Crystal; Symmetry; Case; Functional; Remark; Volume [Å3/atom]; experiment
Zn2PdPt3Si4; C2; -; DFT (r2SCAN); -; 16; -
Cd2Si2PSbAs2; C2, #5; -1% uniaxial strain along [010]; mBEEF; -; 24; -
magnesium tin zinc oxide Mg2SnZnO4; Pmm2, #25; -; DFT-PBEsol; -; 12; -
K3HCl2; P-3m1; -; PET-OMat-S (machine-learned potential); -; 30; -
Hf2N2S; P63/mmc; -; DFT-PBEsol; -; 14; -
cadmium hafnium tin oxide Cd2HfSnO6; R3, #146; -3% biaxial strain in the (0001) plane; MACE-MPA-0 (machine-learned potential); -; 13; -
magnesium copper gallium selenide MgCuGaSe3; Cm, #8; -; hybrid DFT (HSE06); -; 24; -
cesium rubidium potassium iodide CsRbK2I4; P2/m, #10; -; hybrid DFT (HSE06); -; 50; -
TeS2; R-3m, #166; +2.4% uniaxial strain along [11-20]; HSE06+D3; -; 26; -
Mo2VSiC4; P3m1, #156; -; SevenNet-l3i5 (machine-learned potential); doubtful: it relaxed to a cell whose proportions differ from the given one's by over 8%; 12; -
Cd3HgZn2Te6; P3m1; -; PET-OMat-S (machine-learned potential); -; 34; -
In2NaKI2Br2; P2/m, #10; -; DFT-PBEsol; -; 36; -
AgCsPo; P4/nmm, #129; +3% biaxial strain in the (001) plane; DFT (r2SCAN); -; 40; -
corundum V2O3; -; -1% biaxial strain in the (10-10) plane; DFT-PBEsol; -; 9; unstrained V2O3 (R-3c): volume = 9.88 Å³/atom (diffraction)
tantalum tin selenide TaSnSe2; P-6m2, #187; -0.75% uniaxial strain along [1-100]; DFT-PBEsol; -; 23; -
rock-salt CsBr; -; -; DFT (r2SCAN); -; 49; -
ZnMgCa2Cs4As4; I-42m, #121; -; DFT-PBEsol; -; 32; -
barium calcium phosphide BaCa2P2; P-3m1, #164; +3% uniaxial strain along [11-20]; MACE-MPA-0 (machine-learned potential); -; 31; -
cadmium yttrium bismuth oxide Cd2YBiO6; R3, #146; -; PET-OMat-S (machine-learned potential); -; 14; -
Ni2Nb2GeSi; P4mm, #99; -; MACE-MPA-0 (machine-learned potential); -; 14; -
Hf-Ta-Ag compound HfTaAg; P4/nmm, #129; -; optB88-vdW; -; 19; -
Ruddlesden-Popper SnBa2O4; -; +1% uniaxial strain along [110]; DFT-PBEsol; -; 16; unstrained SnBa2O4 (I4/mmm): volume = 16.17 Å³/atom (diffraction)
indium aluminum nitride InAl2N3; P-3m1, #164; +1.6% uniaxial strain along [11-20]; optB88-vdW; -; 10; -
silver manganese gallium telluride AgMn2GaTe4; I-42m, #121; -; DFT (r2SCAN); -; 31; -